When HfZr4C4As in No. 139 is calculated with SCAN, the density of states within about 0.2 eV of the Fermi energy is 0.186 states/eV per atom.
When YTaO4 in No. 4 is calculated with SevenNet-l3i5 (machine-learned potential), the heat of formation is -3.2 eV atom⁻¹. Experiment gives YTaO4 (M' monoclinic, P2/c) a formation enthalpy of -2067 kJ/mol, or -3.571 eV/atom (powder, 298 K, oxide melt solution calorimetry with literature oxide enthalpies).